Calculated properties

With r²SCAN, we obtain for CuPO3 (P212121) a V/N of 13.9 Å³/atom.

With r2SCANh, we obtain for trigonal NaTaWO₆ (P3) a V/N of 13.2 Å³/atom.

Calculations on orthorhombic Hg₂As₃P (P2₁2₁2₁) with r²SCAN yield a V/N of 26.2 Å³/atom.

Calculations on niccolite (NiAs) with r²SCAN yield a V/N of 14.1 Å³/atom. In the lab, NiAs (P63/mmc) shows a volume of 14.07 Å³/atom (diffraction).